According to r2SCAN, Pb2CdSnTe4 [R3m] has a calculated E_gap of 0.35 eV.

According to RS-DDH, C3FN [#11] has a calculated E_gap of 8.23 eV.

According to HSE06, Ge3TiO8 [#10] (in the unit cell of Ge3SiO8) has a calculated E_gap of 3.32 eV.

At the r2SCAN+D3(BJ) level, TiSn2S3Se3 [#156] (2 GPa) shows a calculated E_gap of 0.41 eV.

According to vdW-DF3-opt1, W4Ni3 [P6/mmm] has a calculated E_gap of 0.00 eV.

According to PBE0, Al2GaBN4 [#82] (3 GPa) has a calculated E_gap of 5.08 eV.

At the r2SCAN level, Co2YSiP [#107] shows a calculated E_gap of 0.00 eV.

At the B3LYP+SOC level, ordered Mg0.2Hg0.8Se [#160] (in the unit cell of MgCd4Se5) shows a calculated E_gap of 0.27 eV.

According to LDA, Sn3SeS5 [#156] (+1.5% biaxial strain in (0001), no Poisson relaxation) has a calculated E_gap of 0.82 eV.

According to HSE06, K4H2ClBr [#10] (-1.5% isotropic strain within the (001) plane) has a calculated E_gap of 4.66 eV.

At the PBEsol0 level, Hf3PbO8 (hafnium lead oxide) [#71] shows a calculated E_gap of 3.94 eV.

At the LDA level, BS [#164] shows a calculated E_gap of 1.90 eV. As measured, BS (rhombohedral layered r-BS, R-3m) has a band gap of 3.1 eV (powder, 300 K, UV-visible absorption spectroscopy).

At the DSH+SOC level, ordered Ga0.8Al0.2N [#82] shows a calculated E_gap of 4.03 eV. Experiment gives Ga0.8Al0.2N (alloy, wurtzite, P63mc) a band gap of 3.88 eV (film, 295 K, optical transmission).

At the B3LYP level, Lu6WO12 (lutetium tungsten oxide) [#148] shows a calculated E_gap of 4.61 eV.

According to MN15, Na4H2ClBr [#10] (6 GPa) has a calculated E_gap of 6.71 eV.

At the PBEsol level, half-Heusler MgNaP [#216] shows a calculated E_gap of 1.53 eV.